Lattice constant c: calculated and measured

### Cd12Ge17B8O58 (P-4)
| source | value | notes |
|---|---|---|
| r²SCAN | 4.707 Å | calculated |
| MS2 | 4.713 Å | calculated |
| rev-vdW-DF2 | 4.733 Å | calculated |
| LDA | 4.667 Å | calculated |
| r2SCAN+D4 | 4.693 Å | calculated |
| PBE+D3 | 4.741 Å | calculated |
| GGA-PBE | 4.774 Å | calculated |
| HSE06 | 4.714 Å | calculated |
| experiment | 4.697 Å | 293 K, diffraction |

### Na2PdC2 (P-3m1)
| source | value | notes |
|---|---|---|
| LDA | 5.175 Å | calculated |
| r²SCAN | 5.244 Å | calculated |
| HSE06 | 5.253 Å | calculated |
| GGA-PBEsol | 5.211 Å | calculated |
| experiment | 5.266 Å | powder diffraction |
| experiment | 5.267 Å | powder diffraction |

### ZrCo6Ge6 (P6/mmm)
| source | value | notes |
|---|---|---|
| LDA | 7.61 Å | calculated |
| r²SCAN | 7.68 Å | calculated |
| GGA-PBEsol | 7.69 Å | calculated |
| GGA-PBE | 7.773 Å | calculated |
| experiment | 7.808 Å | single crystal, X-ray diffraction |

### Ca7Ni4Sn13 (P4/m)
| source | value | notes |
|---|---|---|
| GGA-PBE | 4.622 Å | calculated |
| experiment | 4.594 Å | diffraction |

### Sr3V2O8 (R-3m)
| source | value | notes |
|---|---|---|
| r²SCAN | 20.12 Å | calculated |
| HSE06 | 20.06 Å | calculated |
| PBE+U | 20.25 Å | calculated |
| GGA-PBEsol | 20.05 Å | calculated |
| experiment | 20.1 Å | powder X-ray diffraction |
| experiment | 20.115 Å | trigonal R-3m, 300 K, powder XRD |

### γ-Ca3P2O8
| source | value | notes |
|---|---|---|
| GGA-PBEsol | 18.58 Å | calculated |
| r²SCAN | 18.67 Å | calculated |
| experiment | 18.692 Å | 300 K, synchrotron powder X-ray diffraction |
| experiment | 18.674 Å | - |
| experiment | 18.727 Å | γ (tuite), polycrystal, natural mineral from meteorite, synchrotron X-ray diffraction |
| experiment | 18.705 Å | γ (tuite structure), synthetic, made at 14 GPa, powder X-ray diffraction |

### C40 TaSi2 (P6422)
| source | value | notes |
|---|---|---|
| LDA | 6.517 Å | calculated |
| HSE06 | 6.513 Å | calculated |
| LAK | 6.574 Å | calculated |
| PBE0 | 6.559 Å | calculated |
| BEEF-vdW | 6.591 Å | calculated |
| GGA-PBE | 6.595 Å | calculated |
| GGA-PBEsol | 6.555 Å | calculated |
| rev-vdW-DF2 | 6.587 Å | calculated |
| experiment | 6.552 Å | CrSi2 type |

### YOCl (P4/nmm)
| source | value | notes |
|---|---|---|
| LDA | 6.484 Å | calculated |
| experiment | 6.597 Å | PbFCl type |
| experiment | 6.605 Å | - |

### Sr2Cu6P5 (I4/mmm)
| source | value | notes |
|---|---|---|
| r²SCAN | 24.53 Å | calculated |
| GGA-PBE | 24.76 Å | calculated |
| experiment | 24.649 Å | 293 K, powder X-ray diffraction |

### LiYbO2 (I41/amd)
| source | value | notes |
|---|---|---|
| r²SCAN | 10 Å | calculated |
| experiment | 10.062 Å | tetragonal, stretched diamond Yb lattice, 1.5 K, neutron powder diffraction |

### NiCO3 (R-3c)
| source | value | notes |
|---|---|---|
| PBE0 | 14.79 Å | calculated |
| GGA-PBEsol | 14.48 Å | calculated |
| GGA-PBE | 14.88 Å | calculated |
| HSE06 | 14.8 Å | calculated |
| RPBE | 15.25 Å | calculated |
| r²SCAN | 14.62 Å | calculated |
| rev-vdW-DF2 | 14.61 Å | calculated |
| r2SCAN+D4 | 14.56 Å | calculated |
| experiment | 14.723 Å | calcite type, 299 K, X-ray diffraction |
| experiment | 14.729 Å | calcite structure, powder, 300 K, energy-dispersive XRD |
| experiment | 14.735 Å | diffraction |

### hexagonal delafossite ScCuO2
| source | value | notes |
|---|---|---|
| GGA-PBE | 11.46 Å | calculated |
| GGA-PBEsol | 11.32 Å | calculated |
| r²SCAN | 11.39 Å | calculated |
| LDA | 11.2 Å | calculated |
| HSE06 | 11.4 Å | calculated |
| experiment | 11.404 Å | 300 K, diffraction |
| experiment | 11.407 Å | 100 K, diffraction |
| experiment | 11.405 Å | 200 K, diffraction |